With evGW0@r²SCAN, we obtain for ordered Sn<sub>0.25</sub>Si<sub>0.75</sub> (Pmmn, #59) a calculated minimum direct band gap of 0.975 eV.
Calculations on LaGaF<sub>6</sub> (R-3, #148) (on the lattice of LaRhF6) with HSE06 yield a calculated minimum direct band gap of 9.086 eV.
Calculations on MgHfN<sub>2</sub> (R-3m, #166) (-0.5% uniaxial strain along [0001]) with LDA yield a calculated minimum direct band gap of 2.279 eV.
Calculations on LaCO<sub>3</sub>F (P-62m, #189) with LDA yield a calculated minimum direct band gap of 4.296 eV.
With HISS, we obtain for silver tetracyanoborate (P-43m, #215) (-3% uniaxial strain along [001], other dimensions held) a calculated minimum direct band gap of 6.693 eV.
Calculations on ZnS (P3m1) (+1% biaxial strain in the (10-10) plane) with r²SCAN yield a calculated minimum direct band gap of 2.599 eV. As measured, unstrained ZnS (sphalerite, F-43m) has a band gap of 3.54 eV (298 K).
Calculations on B<sub>2</sub>AsSb (R3m, #160) with r²SCANh yield a calculated minimum direct band gap of 2.095 eV.
With DD-r²SCANH, we obtain for Ba<sub>2</sub>InPO<sub>6</sub> (Fm-3m, #225) a calculated minimum direct band gap of 3.256 eV.
With r²SCAN, we obtain for ordered TiSnTe<sub>1.5</sub>S<sub>0.5</sub>Se<sub>2</sub> (P1, #1) (+2.4% shear strain between [010] and [001]) a calculated minimum direct band gap of 0.572 eV.
Calculations on SrThCl<sub>6</sub> (R-3, #148) with PBEsol yield a calculated minimum direct band gap of 4.833 eV.
With HSE06, we obtain for AlGaN2 (R3m) (+1.6% biaxial strain in the (0001) plane) a calculated minimum direct band gap of 3.764 eV.
Calculations on CaMg<sub>2</sub>NAs (P4/mmm, #123) with HSE06 yield a calculated minimum direct band gap of 0.618 eV.
Calculations on ScAgZrS<sub>4</sub> (Imma, #74) with PBEsol yield a calculated minimum direct band gap of 0.332 eV.
With HSEsol, we obtain for copper indium disulfide (P3m1, #156) a calculated minimum direct band gap of 1.801 eV. Measurements on CuInS2 (tetragonal, I-42d) find a band gap of 1.5 eV (direct).
With HSE06, we obtain for ordered Sr<sub>0.5</sub>Ca<sub>0.5</sub>Sc<sub>2</sub>O<sub>4</sub> (F-43m, #216) (+2.25% biaxial strain in the (110) plane, other dimensions held) a calculated minimum direct band gap of 5.632 eV, an E<sub>strain</sub> of 13.49 meV atom⁻¹ and an average in-plane stress (tensile positive) of 6.713 GPa.
With PBEsol0, we obtain for ordered AlP<sub>0.375</sub>As<sub>0.5</sub>Sb<sub>0.125</sub> (Pm, #6) a calculated minimum direct band gap of 1.946 eV.
With HSE06, we obtain for K2NaRhI4Br2 (C2/m) a calculated minimum direct band gap of 2.478 eV.
Calculations on Sr3Sc2O6 (I4/mmm) (+2.4% biaxial strain in the (001) plane) with HSE06 yield a calculated minimum direct band gap of 4.129 eV.
With PBEsol, we obtain for lanthanum oxytelluride (I4/mmm, #139) a calculated minimum direct band gap of 2.123 eV.
With HSE06, we obtain for InGa3N4 (Pmm2) a calculated minimum direct band gap of 2.060 eV. As measured, In0.25Ga0.75N (alloy, wurtzite, P63mc) has a band gap of 2.71 eV (film, spectroscopic ellipsometry).
With PBE0, we obtain for Mg<sub>2</sub>Zn<sub>4</sub>Se<sub>3</sub>Te<sub>3</sub> (P3m1, #156) (on the lattice of Cd2Zn4Se3Te3) a calculated minimum direct band gap of 2.190 eV.
With r²SCAN+rVV10+SOC, we obtain for CaTlSCl (R3m) a calculated minimum direct band gap of 3.346 eV.
Calculations on Na<sub>3</sub>SH (Pm-3m, #221) with DD-RSH-CAM yield a calculated minimum direct band gap of 5.402 eV.
Calculations on ZrTeHI (R3m, #160) with HSE06+D3 yield a calculated minimum direct band gap of 2.425 eV.
With HSE06, we obtain for anatase titanium(IV) oxide (I4<sub>1</sub>/amd, #141) (-1.6% biaxial strain in the (001) plane) a calculated minimum direct band gap of 4.049 eV. Measurements on unstrained TiO2 (anatase, I41/amd) find a smallest direct gap of 3.98 eV (experiment quoted from earlier work).
With HSE06, we obtain for sphalerite zinc monoselenide (-3% uniaxial strain along [111]) a calculated minimum direct band gap of 2.337 eV. In experiments on unstrained ZnSe (zincblende, F-43m), the band gap is 2.7 eV (298 K).
With HSE06+D3(BJ), we obtain for ordered In<sub>0.75</sub>Ga<sub>0.25</sub>Se<sub>0.75</sub>S<sub>0.25</sub> (Cm, #8) (+1% uniaxial strain along [001]) a calculated minimum direct band gap of 1.278 eV, an E<sub>strain</sub> of 0.582 meV atom⁻¹ and a uniaxial stress (+ tensile, − compressive) of 0.708 GPa.
Calculations on ordered In<sub>0.75</sub>Ga<sub>0.125</sub>Al<sub>0.125</sub>As (R3m, #160) (on the lattice of In6GaAlP8) with HISS+SOC yield a calculated minimum direct band gap of 1.131 eV.
With r²SCAN, we obtain for NaAuBaSe2 (P2/c) (on the lattice of NaAuPbSe2) a calculated minimum direct band gap of 2.730 eV.
Calculations on ordered Cd<sub>0.75</sub>Zn<sub>0.25</sub>Se<sub>0.75</sub>Te<sub>0.25</sub> (Cm, #8) with DD-RSH-CAM yield a calculated minimum direct band gap of 1.727 eV.
Calculations on Al6PAs2Sb3 (P3m1) (-1.5% biaxial strain in the (0001) plane) with revTPSS yield a calculated minimum direct band gap of 0.607 eV.
With HSE06, we obtain for Cs<sub>3</sub>K<sub>2</sub>AuSb<sub>2</sub> (R-3m, #166) a calculated minimum direct band gap of 2.011 eV.